Calculated properties

Task: estimate the r2SCAN+rVV10 result for Se in P3121 (+3% biaxial strain in the (0001) plane) (remark: without LO-TO splitting).
Answer: top optical phonon 240 cm⁻¹
Measurements on unstrained Se (P3221) find a highest zone-centre phonon of 237 cm⁻¹ (Raman-active A1 mode).

Q: What does GGA-PBE give for Na2BaNBr in P4/mmm?
A: The density of states within about 0.2 eV of the Fermi level is 0.301 states/eV per atom.

Task: estimate the GFN1-xTB (tight binding) result for GeSi5 in P2/m (at a pressure of 3 GPa).
Answer: hole mass (harmonic mean over directions) 0.275 m_e

Task: estimate the GGA-PBEsol result for AlYLu2O6 in R32.
Answer: lattice constant a 5.543 Å, lattice constant c 14.61 Å, density 7.199 g/cm³ and mean distance to the nearest neighbour 1.971 Å

Q: What does GGA-PBEsol give for PbBi2Te4 in I-4m2?
A: The volume is 35 Å³ per atom.

Q: What does PET-OMat-S (machine-learned potential) give for BaSb2 in Cmmm?
A: The volume is 37 Å³ per atom.
When BaSb2 (P21/m) is measured, the volume is 34.73 Å³/atom (293 K, diffraction).

Task: estimate the GGA-PBEsol result for ordered Cd0.5Zn0.5Te in R3m.
Answer: hole mass (harmonic mean over directions) 0.170 m_e

Task: estimate the r²SCAN result for tetragonal YC2 in I4/mmm.
Answer: density of states within about 0.2 eV of the Fermi level 0.249 states/eV per atom and mean Fermi velocity 9.603 10⁵ m/s

Task: estimate the GGA-PBEsol result for Pb2HfNbO6 in P4/mmm.
Answer: lattice constant a 4.071 Å, lattice constant c 8.158 Å, density 9.601 g/cm³, mean distance to the nearest neighbour 2.194 Å and shortest distance from Pb to another atom 2.869 Å

Task: estimate the r²SCAN result for ordered AlP0.25As0.75 in P-43m (-1% uniaxial strain parallel to [001]).
Answer: calculated smallest direct gap 1.636 eV

Task: estimate the PET-OMat-S (machine-learned potential) result for Pt2NiZn in C2/m.
Answer: bulk modulus 190 GPa

Task: estimate the LDA result for ordered Ge0.125Si0.875 in P-43m.
Answer: calculated band gap 0.4 eV

Task: estimate the r²SCAN result for ScInN2 in Pmn21 (+0.8% uniaxial strain along [001]).
Answer: lowest optical phonon at the zone centre (negative if imaginary) 98.59 cm⁻¹, mean electronic relative permittivity 6.359 and long-wavelength refractive index (mean over directions) 2.522

Q: What does GGA-PBE give for ScCo3P2 in P6/mmm (+3.6% shear deformation between [1-100] and [0001])?
A: The mean distance to the nearest neighbour is 2.325 Å, the shortest distance from Sc to its first shell of neighbours is 2.892 Å and the longest distance from Sc to its first shell of neighbours is 3.429 Å.

Q: What does PBE+D3(BJ) give for ordered Hf0.5Zr0.5S2 in P2/m (ε_biax = +2% in the (100) plane)?
A: The calculated smallest direct gap is 0.930 eV.

Q: What does GGA-PBEsol give for KZn4As3 in P4/mmm?
A: The bulk modulus is 37 GPa.

Task: estimate the GGA-PBE result for Ga4AlAs4Sb in Imm2 (-2.4% uniaxial strain parallel to [001]).
Answer: lattice constant a 4.167 Å, lattice constant b 4.168 Å, lattice constant c 28.39 Å, density 4.900 g/cm³, mean distance to the nearest neighbour 2.508 Å and shortest distance from Sb to its first shell of neighbours 2.621 Å

Q: What does GGA-PBEsol give for RuCo2PdSi8 in P4/mmm?
A: The density is 5.524 g/cm³, the mean distance to the nearest neighbour is 2.327 Å, the lattice constant a is 5.319 Å, the lattice constant c is 5.844 Å and the mean distance from the Pd site to its 8 nearest neighbours is 2.492 Å.

Q: What does r²SCAN give for La2NiO4 in Fmmm (+1.5% shear strain between [110] and [001])?
A: The largest spin moment on one atom is 1.505 μB.
In the lab, unstrained La2NiO4 (phase not stated) shows an ordered moment of 1.68 μB (for Ni, neutron diffraction).

Q: What does GGA-PBEsol give for ordered Sc0.5Al0.5N in P4/mmm?
A: The bulk modulus is 227 GPa.

Q: What does PET-OMat-S (machine-learned potential) give for SrSn2Si2 in P-3m1?
A: The lowest optical phonon at the zone centre (negative if imaginary) is 77.36 cm⁻¹.

Task: estimate the GFN1-xTB (tight binding) result for WMo2S6 in Cm (-1.5% uniaxial strain parallel to [010]).
Answer: volume 17 Å³ per atom

Task: estimate the GGA-PBE result for CsLiNb2Se6 in R32 (remark: doubtful: it includes the strain energy of another functional's geometry).
Answer: energy of formation -0.7 eV per atom

Q: What does GGA-PBEsol give for Cu3In in P-3m1?
A: The volume is 14 Å³ per atom.